Calculations on 14H-silicon carbide ((10-10)-plane biaxial strain: +1%) with PBE+D3 yield a computed min. direct gap of 2.967 eV. When unstrained SiC (3C, F-43m) is measured, the smallest direct gap is 6.0 eV (298 K).

With HSE06@PBE, we obtain for Pb4Hg4S7Se (Cm, No. 8) a computed min. direct gap of 1.760 eV.

Calculations on matlockite-type BaFI (P4/nmm) (+1.6% uniaxial strain along [100]) with HSE06@PBE yield a computed min. direct gap of 4.813 eV.

Calculations on GeSiN2O (Cm, No. 8) with PBE0 yield a computed min. direct gap of 6.319 eV.

With GW (G₀W₀@PBE), we obtain for Sc2GaAlO6 (R3) (+3% biaxial strain in the (0001) plane) a computed min. direct gap of 6.085 eV.

Calculations on GeBi4Te7 (P-3m1, No. 164) (+6.75% [1-100]/[0001] shear strain) with LDA yield a computed min. direct gap of 0.240 eV. In the lab, unstrained GeBi4Te7 (P-3m1) shows a band gap of 0.21 eV (powder, temperature dependence of resistivity in the intrinsic region).

Calculations on Mg2AlVO6 (Cc) with PBE yield a computed min. direct gap of 3.039 eV.

Calculations on ordered Ge0.125Si0.875 (P-43m, No. 215) ((001)-plane biaxial strain: -0.75%) with PBE yield a computed min. direct gap of 0.338 eV.

Calculations on matlockite (PbFCl) with HSE06@PBE yield a computed min. direct gap of 4.491 eV. Experimentally, it has a band gap of 5.2 eV (single crystal, reflection spectroscopy).

With GLLB-SC, we obtain for B-Ta2O5 (C2/c) (+2.4% biaxial strain in the (001) plane, other dimensions held) a computed min. direct gap of 5.460 eV. As measured, unstrained Ta2O5 (Amm2) has a band gap of 4.0 eV (powder, diffuse reflectance).

Calculations on GaAl2PAs2 (P3m1, No. 156) ((0001)-plane biaxial strain: +2.25%) with rSCAN yield a computed min. direct gap of 1.235 eV.

With HSE06, we obtain for HgCd3S3Se (P3m1) a computed min. direct gap of 1.266 eV.

Calculations on silicon dioxide (Fd-3m, No. 227) with r²SCAN yield a computed min. direct gap of 6.047 eV. In experiments on SiO2 (P42/mnm), the optical gap is 8.75 eV (single crystal, 290 K, optical absorption threshold).

With r2SCAN0, we obtain for PbLa2TiO6 (R-3, No. 148) a computed min. direct gap of 4.293 eV.

Calculations on Sr2TiSnO6 (Fm-3m, No. 225) ((001)-plane biaxial strain: +2%) with PBEsol yield a computed min. direct gap of 3.002 eV.

Calculations on rhombohedral BTO ((0001)-plane biaxial strain: +2.4%) with GW (G₀W₀@LDA) yield a computed min. direct gap of 4.933 eV. Measurements on unstrained BaTiO3 (tetragonal, P4mm) find a smallest direct gap of 3.05 eV (single crystal, 298 K, from k^2 extrapolation, optical absorption edge).

Calculations on GeCO4 (C2, No. 5) (under 7.5 GPa pressure) with HSE06 yield a computed min. direct gap of 5.288 eV.

Calculations on bismuth trichloride (C2/m, No. 12) (keeping the BiBr3 lattice) with HSE06@PBE yield a computed min. direct gap of 4.113 eV.

With HSE06, we obtain for HfSi3O8 (C222, No. 21) a computed min. direct gap of 6.740 eV.

Calculations on hexagonal yttria (P-3m1, No. 164) with GW (G₀W₀@PBE) yield a computed min. direct gap of 6.289 eV. Experiment gives Y2O3 (Ia-3) a band gap of 5.6 eV (approximate).

Calculations on WMoS2Se2 (Pm, No. 6) ((001)-plane biaxial strain: +2%) with HSE06 yield a computed min. direct gap of 1.698 eV. Experiment gives WMoS2Se2 (alloy, P63/mmc) an optical gap of 1.74 eV (nanostructure, UV-Vis absorbance).

With HSE06, we obtain for ordered Ge0.625Si0.375 (P3m1, No. 156) (under uniaxial strain of +1% in the [11-20] direction) a computed min. direct gap of 0.769 eV.

With HSE06@PBE, we obtain for NaBiS2 (I41/amd) (+2% biaxial strain in the (001) plane) a computed min. direct gap of 1.373 eV. When NaBiS2 (alloy, Fm-3m) is measured, the band gap is 1.4 eV (nanostructure, optical absorption).

Calculations on Zn10SSe8Te (Cm, No. 8) with PBE0@PBE yield a computed min. direct gap of 2.673 eV.